Within HSE12s, orthorhombic Co₅Al₆ (Immm) ([100] axis strained uniaxially by -0.8%) is found to have a calculated band gap E_g of 0.00 eV. Experiment gives unstrained GeSe (orthorhombic) a band gap of 1.2 eV (approximate value). Within HSE06+D3(BJ), orthorhombic GeSe (germanium monoselenide) (Pmma) (lattice fixed to that of GeS) is found to have a calculated band gap E_g of 0.00 eV. Within HSE03, tetragonal Sc₂MnCdC (P4/mmm) (lattice fixed to that of Sc₂MnAuC) is found to have a calculated band gap E_g of 0.00 eV. Within PBEsol, orthorhombic CsCrS₂ (Immm) (ferromagnetic order) is found to have a calculated band gap E_g of 0.00 eV. Within WC, cubic PbSrAsSbO₆ (F-43m) is found to have a calculated band gap E_g of 0.58 eV. Within HSE06, tetragonal Ga₃NAs₂ (I-4m2) (ε_biax = +1.6% in the (001) plane, all other strains zero) is found to have a calculated band gap E_g of 0.26 eV. Within r2SCANh, triclinic PdTe₂Br₆ (P-1) (under an applied pressure of 6 GPa) is found to have a calculated band gap E_g of 1.03 eV. monoclinic Ca₃RhCu (P2₁/m) (-1.6% equibiaxial strain in (100)) was studied in r2SCAN, where its calculated band gap E_g equals 0.00 eV. orthorhombic Zr₂BC (Cmcm) (lattice fixed to that of Zr₂BN) was studied in rev-vdW-DF2, where its calculated band gap E_g equals 0.00 eV. Within DD-RSH-CAM, rhombohedral ordered InP₀.₇₅As₀.₂₅ (R3m) is found to have a calculated band gap E_g of 1.01 eV. Within HSE06, tetragonal Pb₄ZnS₅ (I4) (lattice fixed to that of Pb₄CdS₅) is found to have a calculated band gap E_g of 1.73 eV. Within r2SCAN-L, rhombohedral Ti₃MoN₄ (R-3m) is found to have a calculated band gap E_g of 0.00 eV. Within PBEsol, cubic TaMo (Fd-3m) (lattice fixed to that of WMo) is found to have a calculated band gap E_g of 0.00 eV. tetragonal CuAuLi₈ (I4₁/a) (-0.5% equibiaxial strain in (001)) was studied in HSE06, where its calculated band gap E_g equals 0.00 eV. tetragonal Pd₂CuGa (P4/mmm) (+1.6% equibiaxial strain in (001)) was studied in HSE06, where its calculated band gap E_g equals 0.00 eV. monoclinic CoPt₃GeSi₃ (Pm) (-1.6% equibiaxial strain in (010)) was studied in WC, where its calculated band gap E_g equals 0.00 eV. beta-oxygen was studied in rev-vdW-DF2, where its calculated band gap E_g equals 1.51 eV. Cu2ZnSnS4 (Fmm2) was studied in B3PW91, where its calculated band gap E_g equals 1.47 eV. Within PBEsol, monoclinic In₆NP₃As₂ (Pm) is found to have a calculated band gap E_g of 0.00 eV. In the lab, unstrained CrSi2 (P6222) shows a band gap of 0.35 eV. Within PBE0-1/3, CrSi2 (Fddd) (+3.38% shear strain between [010] and [100]) (remark: doubtful) is found to have a calculated band gap E_g of 1.70 eV. Within MVS, tetragonal Mn₇CuN₂ (P4/mmm) is found to have a calculated band gap E_g of 0.00 eV. HfFePd6 (P4/mmm) (-2.4% biaxial strain in the (001) plane, other dimensions held) was studied in HSE12s, where its calculated band gap E_g equals 0.00 eV. In the lab, Al0.75Ga0.25N (alloy, wurtzite, P63mc) shows a band gap of 5.25 eV (film, 300 K, deep-UV photoluminescence). Within GW (G₀W₀@PBE), GaAl3N4 (P-43m) is found to have a calculated band gap E_g of 4.75 eV. tetragonal LiAgGeN₂ (P-4m2) was studied in LDA, where its calculated band gap E_g equals 0.00 eV. tetragonal Ba₂SrHf₃O₉ (P4/mmm) (under an applied pressure of 6 GPa) was studied in HSE06@PBE, where its calculated band gap E_g equals 5.46 eV. As measured, unstrained AuSn (B8_1, P63/mmc) has a band gap of 0 eV (a metal, no gap). NiAs-type AuSn (-2% equibiaxial strain in (0001)) was studied in HSEsol, where its calculated band gap E_g equals 0.00 eV. Measurements on GaP0.2As0.8 (alloy, F-43m) find a band gap of 1.65 eV (300 K, direct, electroreflectance). Within HSE06, Ga5PAs4 (R-3m) is found to have a calculated band gap E_g of 0.00 eV. ZrTa2W8 (C2/m) was studied in rev-vdW-DF2, where its calculated band gap E_g equals 0.00 eV. A 2D sheet of PbFBr (lattice fixed to that of PbFI) was studied in GW (G₀W₀@r2SCAN), where its calculated band gap E_g equals 5.06 eV. Within AM05, tetragonal MgZn₂Se₃ (I-4m2) is found to have a calculated band gap E_g of 1.67 eV. Within GW (G₀W₀@LDA), ReO3-type scandium trifluoride (-3% [110] uniaxial strain, lateral dimensions fixed) is found to have a calculated band gap E_g of 11.31 eV. Measurements on YNi4B (P6/mmm) find a band gap of 0 eV (a metal, no gap). hexagonal YNi₄B (P6/mmm) was studied in r2SCAN+rVV10, where its calculated band gap E_g equals 0.00 eV.